Calculated properties

crystal; space group; experiment; theory; remark; highest-frequency Γ mode without LO–TO splitting [cm^-1]
triclinic S4I2O15; P1, #1; -; r2SCAN+rVV10; without LO-TO splitting; 1433
cubic potassium trifluorozincate; -; highest zone-centre phonon = 408.1 cm⁻¹ (single crystal, infrared reflectivity at room temperature); DFT-r2SCAN; without LO-TO splitting; 425